Computed values

| Formula | Space group | Case | Functional | Remark | Result | lab value |
|---|---|---|---|---|---|---|
| Zn2CuAl3 | P-3m1 | - | DFT-LDA | - | formation energy from the elements 0.07 eV per atom | - |
| Y<sub>2</sub>LuAlS<sub>6</sub> | R3 | - | r2SCAN+SOC | - | formation energy from the elements -2.06 eV per atom | - |
| TiS<sub>2</sub> | R3m | - | HSE12 | - | calculated VBM–CBM gap 0.92 eV | TiS2 (P-3m1): band gap = 0.3 eV (give or take 0.1, an indirect gap, at an unstated temperature, by angle-resolved photoemission, on a nearly stoichiometric sample) |
| CsTaOBr4 | C2 | - | DFT (r2SCAN) | - | formation energy from the elements -1.88 eV per atom | - |
| Sr<sub>2</sub>InSbO<sub>6</sub> | C2/m | - | G0W0+BSE | - | 589 nm refractive index with excitonic contributions included 1.974 | - |
| ScRuNiIn | F-43m | - | DFT (PBEsol) | - | formation energy from the elements -0.38 eV per atom | - |
| Ca<sub>5</sub>MgTe<sub>6</sub> | P31m | - | PET-OMAD-S (machine-learned potential) | doubtful: the cell and its end members may not have kept one structure | alloy formation enthalpy from the P63mc parent compounds MgTe and CaTe 19.81 meV atom⁻¹ | - |
| Na2HgSe2 | I4/mmm | +1.6% biaxial strain in the (001) plane, other dimensions held | DFT (r2SCAN) | - | static k value 7.4 | - |
| Au<sub>5</sub>Al | Cmmm | - | MACE-MPA-0 (machine-learned potential) | - | Voigt–Reuss–Hill shear modulus 14.97 GPa; Young's modulus (Voigt–Reuss–Hill average) 43.23 GPa; ν<sub>H</sub> 0.443; isotropic aggregate V<sub>P</sub> 3.035 km/s; polycrystalline transverse sound velocity 0.969 km/s; Debye temperature Θ<sub>D</sub> from the average sound velocity 126.3 K | - |
| SrInN | P4/nmm | - | DFT (r2SCAN) | - | theoretical density 5.746 g/cm3; average nearest-neighbor distance 2.229 Å; cell parameter a 3.885 Å; unit cell dimension c 8.289 Å; average first-shell bond length around the In site 2.070 Å | - |
| LiLuNiSn | F-43m | biaxial ε<sub>∥</sub> = +2%, (001) plane | OFR2 | - | energy relative to the unstrained structure 7.326 meV atom⁻¹; average in-plane normal stress (+ tensile, − compressive) 3.572 GPa | - |
| SrAuSb | P-6m2 | -1.6% [11-20] uniaxial strain | r2SCAN+SOC | - | density of electronic states g(E) within roughly 0.2 eV on either side of the Fermi level 0.148 states/eV per atom | - |